| Compound | Space group | Case | observed | Functional | Remark | Result |
|---|---|---|---|---|---|---|
| distrontium cuprate (Sr2CuO3) | No. 71 | (010)-oriented surface, thickness t = 5.9 Å | - | PBEsol | - | density of electronic states g(E) within roughly 0.2 eV on either side of the Fermi level 0.338 states/eV per atom |
| CuNi | - | slab cut parallel to the (11-20) plane, around 7 Å thick, {110} surface in the parent cubic setting | - | r2SCAN | - | net magnetization 0.24 Bohr magnetons per atom |
| CoFe(10-10) surface | No. 166 | thickness t = 4.3 Å | - | PBEsol | - | work function 4.66 eV |
| tungsten sulfoselenide (WSeS) | No. 12 | substitutional bromine impurity at the sulfur site (BrS) (site 1 of 2), 1 in every 8 substituted | - | r²SCAN+rVV10 | doubtful: it includes the strain energy of another functional's geometry | substitution energy E_sub 2.05 eV |
| S | P3121 | - | - | PBE+D3(BJ) | - | ω_max(Γ) of the simulation cell 464.3 cm-1 |
| Mo2W(010) surface | No. 69 | thickness t = 11.1 Å | - | r2SCAN | - | surface energy 3.14 J m⁻² |
| zirconium triselenide (ZrSe3) | No. 11 | - | optical gap = 1.25 eV (ZrSe3 type) | optB86b-vdW | - | computed energy gap 0.00 eV |
| Al3AsNP | No. 156 | substitutional tellurium impurity at the phosphorus site (TeP), 1 in every 4 substituted | - | HSEsol | doubtful: the step to a band edge, which was taken from another method's bands, may not hold here | computed HOMO-LUMO gap 0.000 eV |
| ordered Sn0.5Ge0.5 | No. 51 | neutral germanium vacancy defect (VGe), germanium-rich, 32 atoms/cell | - | SevenNet-l3i5 (machine-learned potential) | - | formation enthalpy 0.86 eV |
| trigonal Te | P3121 | - | volume = 33.94 Å³/atom (diffraction) | MACE-MPA-0+D3(BJ) (machine-learned potential) | doubtful: it relaxed to a cell whose proportions differ from the given one's by over 8% | mean atomic volume 30.8 Å³ per atom |
| wurtzite zinc selenide(10-10) surface | No. 186 | thickness t = 10.5 Å | ZnSe (F-43m): electron affinity = 4.09 eV (approximate value) | PBEsol+D3(BJ) | - | electron affinity 4.01 eV |
| B2 IrY(110) surface | No. 221 | thickness t = 9.6 Å | - | r2SCAN | - | surface energy 1.57 J m⁻² |
| CuLi2S2 | No. 25 | neutral copper vacancy defect (VCu), supercell of 30 atoms | - | PBE | - | density of electronic states g(E) within roughly 0.4 eV on either side of the Fermi level 0.569 states/eV per atom |
| GeLaMn2 | No. 166 | - | - | r2SCAN | - | density of electronic states g(E) within roughly 0.4 eV on either side of the Fermi level 0.747 states/eV per atom |
| CuS4Zn | No. 14 | - | - | PBEsol | - | density of electronic states g(E) within roughly 0.4 eV on either side of the Fermi level 0.340 states/eV per atom; G_VRH 44.80 GPa; aggregate Young's modulus Y (VRH) 115.6 GPa; ω_max(Γ) of the simulation cell 487.0 cm-1; VRH Poisson's ratio 0.290; aggregate compressional wave velocity V_P 5.873 km s⁻¹ |
| aluminum fluoride (AlF3) | No. 63 | substitutional germanium impurity at the aluminum site (GeAl) (site 1 of 2), 1 in every 6 substituted | - | PBEsol+D3(BJ) | - | total spin moment per cell 1 μB; largest atomic spin magnetic moment 0.394 μB |
| PtSTe | No. 186 | isolated sheet, number of layers: 2 | - | LDA | doubtful | work function 4.52 eV |
| ordered Al0.5In0.5N | No. 115 | - | - | r2SCAN | - | ω_max(Γ) of the simulation cell 663.2 cm-1; mixing energy relative to AlN and InN in the F-43m structure 64.17 meV atom⁻¹ |
| calcium oxide (CaO) | - | slab cut parallel to the (001) plane, film thickness ~14 Å | - | RPBE | - | electron affinity 1.10 eV |
| ordered In0.75Al0.25P(11-20) surface | No. 156 | thickness t = 8.1 Å | - | PBEsol | - | electron affinity 3.77 eV |
| CuPt-ordered Ga2PAs | R3m | (11-20) surface, 5.9 Å film | - | LDA | - | ionization energy 5.32 eV |
| rutile germanium dioxide(100) surface | - | thickness t = 8.9 Å | bulk GeO2 (rutile, P42/mnm): optical gap = 5.35 eV (direct-allowed transition) | HSE06@PBE | - | computed energy gap 3.96 eV |
| rock-salt magnesium sulfide | No. 225 | substitutional arsenic impurity at the sulfur site (AsS), 1 in every 16 substituted | - | r2SCAN | - | lattice parameter along the a axis 5.226 angstrom; mean dopant-site bond length (CN = 6) 2.656 angstrom; atomic volume change ΔΩ/Ω_0 1.305 % |
| ordered Hf0.8Zr0.2N(010) surface | No. 71 | thickness t = 9.1 Å | - | PBE | - | average nearest-neighbor distance 2.201 angstrom; z_max − z_min of the slab's atomic positions 6.997 angstrom; shortest interatomic distance 2.123 angstrom |
| hcp cobalt(0001) surface | No. 194 | thickness t = 6.0 Å | work function = 5.2 eV (single crystal, (0001) face, angle-resolved photoemission) | PBE | - | work function 4.99 eV |
| SrAl2Si2 | P-3m1 | (10-11) surface, 13.1 Å film | - | PBE | - | average nearest-neighbor distance 2.621 angstrom; z_max − z_min of the slab's atomic positions 12.45 angstrom; shortest interatomic distance 2.401 angstrom |
| Sn2Ge5Si | P3m1 | In substituting for Sn (next to 3 Ge and 1 Si), 1 in 8 | - | PET-OMat-S (machine-learned potential) | - | substitution energy E_sub 0.36 eV |
| monoclinic zirconia | - | neutral zirconium vacancy defect (VZr), supercell of 24 atoms | - | LAK | - | total spin moment per cell 4 μB; largest atomic spin magnetic moment 0.721 μB |
| AlGaInSb3 | No. 156 | neutral antimony self-interstitial (Sb_{i}), supercell of 24 atoms | - | r²SCAN+rVV10 | - | computed HOMO-LUMO gap 0.000 eV |
| platinum (Pt) | No. 225 | cadmium on a lattice site (CdPt), 1 in every 27 substituted | - | MACE-MPA-0 (machine-learned potential) | - | substitution energy E_sub -0.78 eV |
| trirutile-type magnesium tantalate(100) surface | - | thickness t = 7.1 Å | - | PBEsol | - | surface energy 1.23 J m⁻² |
| ordered ZrS1.5Se0.5 | No. 156 | neutral sulfur vacancy defect (VS) (site 3 of 3), supercell of 54 atoms | - | HSE03 | - | computed maximum bandgap in the neighbourhood of the Fermi energy 1.201 eV; computed HOMO-LUMO gap 0.028 eV |